Crystal	Symmetry	Case	Functional	Calculated band gap [eV]	expt.
monoclinic Ga3AlN2P2	Cm	+1.5% uniaxial strain along [010]	B1WC	1.02	-
rhombohedral BaNiGa2	R-3m	-	HSE06 hybrid DFT	0.00	-
orthorhombic AlNb2Mo3	Cmmm	-	r2SCAN meta-GGA	0.00	-
hexagonal Al5C3N	P6_3mc	+1.5% biaxial strain in the (10-10) plane	GW (G₀W₀@PBEsol)	1.47	unstrained Al5C3N (alloy, P63/mmc): band gap = 2.2 eV
tetragonal CdZn2Ga	P4/mmm	on the lattice of AuZn2Ga	HISS	0.00	-
monoclinic CdZn4O5	C2/m	-	HSE06 hybrid DFT	2.12	-
orthorhombic HfMoGe	Pnma	-	HISS	0.00	-
tetragonal La5Ag	P4/mmm	+3% biaxial strain in the (110) plane	GGA-PBEsol	0.00	-